Computed values

La2 Nb2 O9 (space group C2/m, no. 12)
functional: DFT (PBEsol)
average distance from the Nb site to its 6 nearest neighbors: 1.987 Å

S7 Sn3 Te1 Ti1 (space group R3m, no. 160), -0.75% biaxial strain parallel to (0001)
functional: DFT (PBE)
volume per atom: 24.6 Å³ per atom

hexagonal diamond tin (space group P63/mmc, no. 194), -1% biaxial strain parallel to (11-20)
functional: GFN1-xTB (tight binding)
volume per atom: 34.2 Å³ per atom
lab value: unstrained Sn (I41/amd): volume 27.06 Å³/atom (298 K, diffraction)

hcp magnesium (space group P63/mmc, no. 194), at 3 gigapascals
functional: DFT (PBE)
average Fermi velocity: 10.11 10⁵ m/s

CrBr2 (space group P-3m1)
functional: LDA (VWN)
magnetic moment per atom: 1.33 Bohr magnetons per atom

Nb2 O1 Se7 Ta2, 2D sheet
functional: DFT-LDA
N(E) within ~0.2 eV of E_F: 0.466 states/eV per atom

sylvanite AuAgTe4, -0.75% uniaxial deformation along [010]
functional: r2SCAN meta-GGA
energy relative to the unstrained structure: 0.148 meV per atom
σ (uniaxial, tension positive): -0.201 GPa

Ag2 Br1 Cl1 (space group Imma, no. 74), +3.6% biaxial strain parallel to (001)
functional: SCAN
computed min. direct gap: 1.026 eV

Ag2 Ca1 Ge1 O4 (space group I-42m, no. 121), +0.8% uniaxial deformation along [100]
functional: PBE0@PBE
computed band gap E_g: 2.69 eV

β′-NbRu
functional: DFT (PBE)
N(E) within ~0.2 eV of E_F: 1.216 states/eV per atom
average Fermi velocity: 4.441 10⁵ m/s

C1 N2 Nb2 W1 (space group Pm, no. 6)
functional: SCAN
N(E) within ~0.2 eV of E_F: 0.173 states/eV per atom

K3 Nb1 O8 (space group I-42m, no. 121)
functional: vdW-DF-cx
remark: doubtful
directionally averaged hole effective mass (harmonic mean): 3.709 m₀

NiAs-type nickel(II) sulfide, +2.4% biaxial strain parallel to (0001)
functional: DFT-LDA
remark: without LO-TO splitting
highest phonon wavenumber at q = 0 (without LO–TO splitting): 300 cm-1
lab value: unstrained NiS (R3m): highest zone-centre phonon 370 cm⁻¹ (Raman)

ZnIn2Se4 (space group Aem2)
functional: DFT (PBEsol)
ΔH_f: -0.55 eV atom⁻¹

S10 Sb1 Ta3 (space group Pm, no. 6)
functional: MACE-MPA-0+D3(BJ) (machine-learned potential)
remark: doubtful: it relaxed to a cell whose proportions differ from the given one's by over 8%
volume per atom: 25.2 Å³ per atom

mercury chromium sulfide (HgCr2S4) (space group Fd-3m, no. 227), -3% uniaxial deformation along [001]
functional: DFT (PBE)
computed band gap E_g: 0.00 eV
lab value: unstrained HgCr2S4 (spinel, Fd-3m): optical gap 1.4 eV (298 K)

FeMgO2 (space group C2/m)
functional: DFT (PBEsol)
remark: not the ground state
magnetic moment per atom: 0.00 Bohr magnetons per atom

B1 Co1 Hf1 (space group Pmma, no. 51)
functional: DFT (PBE)
magnetic moment per atom: 0.00 Bohr magnetons per atom

cubic Laves phase ThIr2
functional: DFT-LDA
ΔH_f: -0.82 eV atom⁻¹
lab value: formation enthalpy -234 kJ/mol (give or take 0.035, by high-temperature direct synthesis calorimetry)

C1 Ge1 Si1 Sn1 (space group R3m, no. 160)
functional: rev-vdW-DF2
volume per atom: 18.4 Å³ per atom

Mo2 S1 Te3, 2D sheet, biaxial in-plane strain ε = +1.2%
functional: optB88-vdW
remark: doubtful
E_vac − E_CBM: 4.03 eV

Al1 Au1 Cu1 (space group P3m1, no. 156), at 9 gigapascals
functional: r2SCAN meta-GGA
computed band gap E_g: 0.00 eV

Cu1 I1 Lu1 N1 (space group P3m1, no. 156)
functional: r2SCAN meta-GGA
computed band gap E_g: 1.58 eV

O4 Sb1 Ta1 (space group I-4m2, no. 119)
functional: r2SCAN meta-GGA
remark: doubtful: it includes the strain energy of another functional's geometry
ΔH_f: -2.19 eV atom⁻¹

magnesium peroxide (MgO2) (space group Fm-3m, no. 225)
functional: DFT (PBE)
volume per atom: 10.2 Å³ per atom

Ge1 O6 Si1 Zr1 (space group P2, no. 3), at 10 gigapascals
functional: mBJ
computed band gap E_g: 6.87 eV

Mg1 O6 Zn5 (space group R3, no. 146), at 4 gigapascals
functional: SevenNet-l3i5+D3(BJ) (machine-learned potential)
volume per atom: 11.8 Å³ per atom

Al1 Ga2 N2 Sb1 (space group P3m1, no. 156)
functional: DFT (PBE)
lowest q = 0 optical phonon frequency ν_opt (minus sign if imaginary): 37.98 cm-1

GeSi2O6 (space group C2)
functional: MACE-MPA-0 (machine-learned potential)
volume per atom: 13.6 Å³ per atom

BiSbTe3 (space group R3m), at 8 GPa
functional: WC
N(E) within ~0.2 eV of E_F: 0.470 states/eV per atom

Al1 As1 In1 P1 (space group R3m, no. 160)
functional: DFT (PBE)
computed min. direct gap: 0.605 eV

Mo1 Re1 S4 (space group P-6m2, no. 187)
functional: rev-vdW-DF2
N(E) within ~0.2 eV of E_F: 0.569 states/eV per atom
spin polarisation of the electronic states near the Fermi level: 11.70 %
largest local spin magnetic moment μ_spin: 0.315 μB